Computed values

According to GGA-PBEsol, ordered Mg₀.₇₅Zn₀.₂₅O in No. 139 (+3.6% biaxial strain in the (001) plane) has a transverse speed of sound in a polycrystal of 4.676 km/s and an elastic Debye temperature of 717.5 K.
According to PET-OMat-S (machine-learned potential), AlRu₃ in No. 71 has a bulk modulus of 243 GPa.
According to DFT-LDA, AlBN₂ in No. 160 (-1.5% biaxial strain in the (0001) plane) has a calculated band gap of 2.60 eV.
According to HSE, LiKTe in No. 129 has a calculated band gap of 3.40 eV.
At the r²SCAN level, LiF in Fm-3m (+2% uniaxial strain along [001]) shows a calculated smallest direct gap of 10.53 eV. As measured, unstrained LiF (NaCl structure, Fm-3m) has a band gap of 13.6 eV.
At the GGA-PBEsol level, ZrSi2-type hafnium disilicide shows a density of 8.172 g/cm³, a mean distance to the nearest neighbour of 2.554 Å, a lattice constant a of 3.653 Å, a lattice constant b of 14.36 Å, a lattice constant c of 3.637 Å and a mean distance from the Hf site to its 10 nearest neighbours of 2.764 Å. Experimentally, it has a density of 8.03 g/cm³ (orthorhombic, theoretical (X-ray) density) and a = 3.677, b = 14.55, c = 3.649 Å (X-ray diffraction, on the paper's own axes).
According to RPBE, L12 ScPt3 in Pm-3m (+3% uniaxial strain along [001]) has a density of states within about 0.2 eV of the Fermi level of 0.679 states/eV per atom and a mean Fermi velocity of 3.861 10⁵ m/s.
At the DFT-LDA level, Al₃Pt₂ in No. 164 (+1% uniaxial strain along [0001], other dimensions held) shows a calculated band gap of 0.00 eV.
According to WC, AlIn₂N₃ in No. 164 (+2.4% uniaxial strain along [0001]) has a calculated smallest direct gap of 0.889 eV.
According to GGA-PBEsol, rock-salt SrTe in Fm-3m has a bulk modulus of 36 GPa. When SrTe (Fm-3m) is measured, the bulk modulus is 40 GPa (powder, high-pressure X-ray diffraction).
According to GGA-PBEsol, antifluorite potassium sulfide (+3% uniaxial strain along [111]) (remark: without LO-TO splitting) has a highest zone-center phonon of 168 cm-1.
At the PET-OMat-S (machine-learned potential) level, ordered AlSb₀.₂₅P₀.₇₅ in No. 215 shows a mean lattice thermal conductivity at 300 K of 29.95 W/(m K) and a mean lattice thermal conductivity at 300 K with a single isotope of each element of 30.48 W/(m K).